DFT results

trigonal AlNiSc [P31m], neutral nickel vacancy (9-fold site), relative to the pure elements, supercell of 27 atoms by MACE-MPA-0 (machine-learned potential) -> E$_f$ 1.5 eV
monoclinic GaAlAg$_2$S$_2$Te$_2$ [C2] by AM05 -> cell volume per atom 26 Å^3/atom
tetragonal PbBeMgGeP$_4$ [I$\bar{4}$] by DFT-HSE06 -> formation energy per atom -0.2 eV/atom
tetragonal Sn$_2$NiAuBa [P4/nmm] by DFT-PBEsol -> G$_{Hill}$ 28.33 GPa, VRH-averaged elastic modulus E 75.60 GPa, C$_{11}$ 125.9 GPa, C$_{12}$ 32.89 GPa, C$_{13}$ 64.44 GPa, C$_{33}$ 111.0 GPa
tetragonal Sn$_4$NiPd [P4/mmm], (101) surface plane, 14.6 Å thin film by DFT-PBEsol -> vacuum work function 4.2 eV
monoclinic Zn$_2$Cd$_2$MgO$_5$ [Cm], neutral cadmium antisite on the zinc site, 30-atom host supercell by DFT-PBEsol -> calculated width of the largest electronic gap close to E$_F$ 0.315 eV, calculated E$_{LUMO}$ − E$_{HOMO}$ 0.315 eV
tetragonal Ni$_4$HfP$_2$ [P4$_2$/mnm] by DFT-HSE06 -> electronic DOS in a window of about ±0.4 eV centered on the Fermi energy 0.476 states/eV per atom
FeCoAl2 [P4/mmm], Pt substituting for Co, 1 in 8 by SCAN+rVV10 (remark: doubtful) -> electronic DOS in a window of about ±0.4 eV centered on the Fermi energy 0.430 states/eV per atom, spin polarization ratio near the Fermi energy -45.77 %, net spin magnetic moment per cell 3.13 Bohr magnetons, largest local spin magnetic moment μ$_{spin}$ 0.977 Bohr magnetons
C11b AlCr$_2$, cadmium substituting for aluminum, substitution level 1/9 by DFT-HSE06 -> electronic DOS in a window of about ±0.4 eV centered on the Fermi energy 0.466 states/eV per atom
monoclinic Zr$_5$Se$_2$S$_2$ [C2/m] by DFT-PBEsol -> calculated energy band gap 0.0 eV
monoclinic Mo$_3$S$_2$Se$_4$ [Cm] by r²SCAN+D3(BJ) -> formation energy per atom -0.9 eV/atom
cubic Os$_3$CoV$_4$ [Im$\bar{3}$m] by DFT-HSE06 -> electronic DOS in a window of about ±0.4 eV centered on the Fermi energy 0.428 states/eV per atom, spin polarization ratio near the Fermi energy 67.46 %, largest local spin magnetic moment μ$_{spin}$ 1.789 Bohr magnetons
monoclinic PbSnSi$_4$Ge$_6$ [C2] by DFT-r2SCAN -> volumetric mass density 5.082 g/cm^3, mean nearest-neighbour distance 2.449 Å, unit-cell parameter a 5.771 Å, b-axis length 17.21 Å, cell parameter along the c axis 5.751 Å, lattice parameter β (conventional cell) 90.01 °
monoclinic Sn$_4$Au$_3$ [C2/m], (100) surface plane, 7.5 Å thin film by HSEsol -> calculated energy band gap 0.0 eV
cubic PtSrRa$_2$O$_6$ [Fm$\bar{3}$m], cesium substituting for radium, substitution level 1/8 by r²SCAN+SOC -> electronic DOS in a window of about ±0.4 eV centered on the Fermi energy 0.609 states/eV per atom
Ta2W3Mo2 [R-3m] by PET-OMat-S (machine-learned potential) -> cell volume per atom 17 Å^3/atom
orthorhombic Ga$_3$Zn$_6$Au$_3$SrBa$_2$ [Fmm2] by MACE-MPA-0 (machine-learned potential) -> G$_{Hill}$ 17.90 GPa, VRH-averaged elastic modulus E 47.79 GPa, largest normal-mode wavenumber at the simulation cell's Brillouin-zone center 151.3 cm^-1, Poisson's ratio (Voigt–Reuss–Hill average) 0.335, speed of sound (longitudinal, polycrystalline) 3.076 km s⁻¹, polycrystalline shear wave velocity 1.534 km s⁻¹
monoclinic Y$_2$C$_3$N$_6$ [C2/m], gallium substituting for carbon (site 1 of 2), substitution level 1/9 by DFT-HSE06 -> calculated width of the largest electronic gap close to E$_F$ 2.972 eV, calculated E$_{LUMO}$ − E$_{HOMO}$ 0.898 eV, net spin magnetic moment per cell 1 Bohr magnetons, largest local spin magnetic moment μ$_{spin}$ 0.326 Bohr magnetons
rhombohedral Mo$_3$Nb [R$\bar{3}$m] by optB88-vdW -> calculated energy band gap 0.0 eV
orthorhombic AlCoNb [Pnma], (010) surface plane, 3.9 Å thin film by DFT-PBEsol -> electronic DOS in a window of about ±0.2 eV centered on the Fermi energy 0.886 states/eV per atom
Ba2V2O5 [P4/mmm], Ti substituting for V, 1 in 8 by OFR2 (remark: doubtful: the cells may be in different spin or electronic states, so their differences needn't come from the stated change) -> net spin magnetic moment per cell 12.85 Bohr magnetons
RhPt3Pd3 [R-3], neutral Pd-on-Pt antisite, 28-atom cell by vdW-DF3-opt2 -> electronic DOS in a window of about ±0.4 eV centered on the Fermi energy 1.635 states/eV per atom
tetragonal SrBaPo$_2$ [P4/mmm] by DFT-HSE06 -> G$_{Hill}$ 17.18 GPa, VRH-averaged elastic modulus E 42.45 GPa, enthalpy of mixing ΔH$_{mix}$ from the Fm$\bar{3}$m end members BaPo and SrPo 19.00 meV per atom, Poisson's ratio (Voigt–Reuss–Hill average) 0.236, speed of sound (longitudinal, polycrystalline) 2.840 km s⁻¹, polycrystalline shear wave velocity 1.670 km s⁻¹
trigonal Mn$_6$Nb$_4$SiGe [P$\bar{3}$m1] by DFT-HSE06 (remark: doubtful) -> enthalpy of mixing ΔH$_{mix}$ from the P63/mmc end members Nb$_2$Mn$_3$Ge and Nb$_2$Mn$_3$Si -6.940 meV per atom
rhombohedral Zn$_2$RbBO$_3$Br$_2$ [R32], selenium substituting for bromine, substitution level 1/8 by DFT-PBEsol -> net spin magnetic moment per cell 1 Bohr magnetons, largest local spin magnetic moment μ$_{spin}$ 0.499 Bohr magnetons
orthorhombic Ga$_4$P$_3$As [P222$_1$], neutral gallium vacancy (next to 1 As and 3 P), relative to the pure elements, supercell of 32 atoms by DFT-HSE06 (remark: doubtful: it includes the strain energy of another functional's geometry) -> E$_f$ 4.9 eV
Ta2Ti3C5 [Immm], (010) surface, 4.4 Å film by DFT-r2SCAN -> electronic DOS in a window of about ±0.2 eV centered on the Fermi energy 0.378 states/eV per atom
orthorhombic SnAu$_3$Mg$_2$Sr$_3$ [Amm2], (010) surface plane, 20.2 Å thin film by DFT-r2SCAN -> mean nearest-neighbour distance 2.966 Å, height difference between the highest and lowest nuclei in the film 19.14 Å, minimum distance between any two atoms 2.767 Å
tetragonal SnPb$_3$S$_2$Se$_2$ [P4/mmm] by DFT-PBEsol -> bulk modulus K 57 GPa
BaPd6Ge4 [P-6m2] by DFT-HSE06 -> electronic DOS in a window of about ±0.4 eV centered on the Fermi energy 0.346 states/eV per atom
tetragonal MoWV$_6$ [P4/mmm], neutral vanadium vacancy (site 3 of 3), relative to the pure elements, supercell of 32 atoms by DFT-r2SCAN -> E$_f$ 3.0 eV
WC-type MoN by DFT-r2SCAN -> calculated energy band gap 0.0 eV; vs experiment: MoN (P63mc): band gap 0 eV (a metal, no gap)